Benchmark for RbVO(P2O7) (P21/c)

Volume: calculated: DFT (r2SCAN) 14.75 Å³/atom | expt.: 14.31 Å³/atom (diffraction)